First-principles data

## Rb2CaMgF6 (Fm-3m)
DFT (r2SCAN) results
heat of formation: -3.65 eV/atom

## Sr2PtZn (R3m)
DFT (PBEsol) results
Debye temperature derived from elastic moduli: 143.4 K

## In4N3Sb (Pm)
hybrid DFT (HSE06) results
electronic density of states near the Fermi level (within about 0.2 eV): 0.086 states/eV per atom

## BaGeSr (No. 216), constrained to the BaSrSi lattice
hybrid DFT (HSE06) results
calculated band gap: 0.56 eV

## InMnPd2 (No. 225), pressurized to 5 GPa
hybrid DFT (HSE06) results
volume: 15.9 Å³ per atom

## Se2Sn (No. 166), pressurized to 4.5 GPa
vdW-DF3-opt1 results
volume: 23.5 Å³ per atom
lab value: Se2Sn (P-3m1) at ambient pressure: volume = 25.74 Å³/atom (diffraction)

## N2SiZn (No. 122)
GLLB-SC results
calculated band gap: 5.09 eV

## Ga2TaV (No. 38)
hybrid DFT (HSE06) results
volume: 15.3 Å³ per atom

## In2S3 (No. 60)
MACE-MPA-0 (machine-learned potential) results
volume: 22.1 Å³ per atom
lab value: In2S3 (R-3c): volume = 21.83 Å³/atom (diffraction)

## CaLa2O6Ti (No. 148)
evGW0@r2SCAN results
calculated direct gap Eg,dir: 6.011 eV

## Lu6TeO12 (R-3), on the lattice of Y6TeO12
hybrid DFT (HSE06) results
calculated band gap: 4.57 eV

## Ruddlesden–Popper Ba3Hf2S7 (No. 139)
DFT (r2SCAN) results
cell parameter a: 4.975 Å
c: 25.66 Å
ρ: 5.194 g/cm^3
mean nearest-neighbor separation: 2.685 Å